Calculated properties

## hexagonal NiLa2Ge3 in P6/mmm
r2SCAN results
reflectance dip wavelength: 650 nm
reflectivity at the dip wavelength: 49 %

## monoclinic Sn2GaBa in P21/m
r2SCAN results
color coordinate L*: 77
CIELAB a*: 0.00
CIE 1976 b* coordinate: -4
CIE 1976 a,b chroma: 4

## monoclinic InNi2Y4Si4 in C2/m
r2SCAN results
K_0: 101 GPa

## TaNb2Ru in P4/mmm
r2SCAN results
theoretical E_g (with SOC): 0.00 eV

## rhombohedral calcium monouranate in R-3m
r²SCAN+SOC results
valence-band spin-splitting energy: 0.00 meV
coefficient α of the SOC-induced valence-band spin splitting: 0.00 eV Å
conduction-band spin splitting: 0.00 meV
coefficient α of the linear-in-k spin splitting in the conduction band: 0.00 eV Å

## tetragonal OsFr3F7 in P4/mbm
r2SCAN results
distance between the nearest osmium and fluorine atoms: 1.94 Å
distance between the nearest francium and fluorine atoms: 3.04 Å

## rhombohedral U3LiRb3Se8 in R-3m
HSE06 results
theoretical band gap: 2.2 eV

## Ca2Cu2Al in Immm
r2SCAN results
elastic constant C11: 94.3 GPa
elastic constant C12: 52.8 GPa
elastic constant C13: 31.8 GPa
elastic constant C22: 84.6 GPa
elastic constant C23: 24.7 GPa
elastic constant C33: 85.9 GPa

## orthorhombic calcium tellurite in Pnma
HSE06 results
theoretical band gap: 4.7 eV

## orthorhombic Au2Pt3Ca8 in Cmmm
r2SCAN results
imaginary part of the interband dielectric function at 0.5 eV: 52
imaginary part of the interband dielectric function at 0.75 eV: 44
imaginary part of the interband dielectric function at 1 eV: 38
imaginary part of the interband dielectric function at 1.25 eV: 29
imaginary part of the interband dielectric function at 1.5 eV: 23
imaginary part of the interband dielectric function at 2 eV: 8.4

## tetragonal ZrHfSc2O in P4/mmm
r2SCAN results
Sc 3d partial density of states at the Fermi level per eV per Sc atom: 0.59
Hf 5d partial density of states at the Fermi level per eV per Hf atom: 1.48
Zr 4d partial density of states at the Fermi level per eV per Zr atom: 0.85
O 2p partial density of states at the Fermi level per eV per O atom: 0.021

## tetragonal Au7AgCa2 in P-4m2
r2SCAN results
maximum ρλ over the transport axes: 24.3 ×10⁻¹⁶ Ω m²

## trigonal ZnHgKF6 in P-31c
r2SCAN results
Hg 5d partial density of states at the Fermi level per eV per Hg atom: 1.07
Zn 3d partial density of states at the Fermi level per eV per Zn atom: 0.31
F 2p partial density of states at the Fermi level per eV per F atom: 0.50

## ZrVP in P4/nmm
r2SCAN results
volume per atom: 15 Å³/atom
expt.: ZrVP (Pnma): volume = 15.39 Å³/atom (diffraction)

## tetragonal Zn2Pd2Mg in P4/mbm
r2SCAN results
color coordinate L*: 80
CIELAB a*: -2
CIE 1976 b* coordinate: 2
CIE 1976 a,b chroma: 3

## Mo2Rh2Pt in C2/c
r2SCAN results
σ_abs/V for a small spherical nanoparticle in water at λ = 400–700 nm: 7.0 μm²/μm³
σ_abs/V for a small spherical nanoparticle in water at λ = 700–1350 nm: 2.7 μm²/μm³